Computed values

Calculations on GeSi2 (I-4m2) ((001) in-plane biaxial strain of -3%, no out-of-plane cell relaxation) with SCAN yield a theoretical band gap of 0.49 eV.
Calculations on Ga2SeTe2 (Cc) ((010) in-plane biaxial strain of -1.5%, no out-of-plane cell relaxation) with GW (G0W0@r2SCAN) yield a theoretical band gap of 2.10 eV. Experiment gives unstrained Ga2SeTe2 (defect zincblende, vacancies without long-range order, F-43m) a band gap of 1.27 eV (optical transmission and reflectance).
With r²SCAN, we obtain for ordered Mg0.5Cd0.25Hg0.25Se (Pm) (+0.5% (100) biaxial strain) a theoretical band gap of 1.26 eV.
Calculations on antifluorite sodium monosulfide (Fm-3m) with HSE06 yield a theoretical band gap of 3.47 eV.
Calculations on Y3Sb2S (P-3m1) with HSE06 yield a theoretical band gap of 0.00 eV.
With HSE06+D3(BJ), we obtain for NbWSSe3 (P3m1) (+0.8% (0001) biaxial strain) a theoretical band gap of 0.00 eV.
With GGA-PBEsol, we obtain for La2Ir (P-3m1) a theoretical band gap of 0.00 eV.
Calculations on Cs2PbSe2O8 (R-3m) with HSE06 yield a theoretical band gap of 5.19 eV.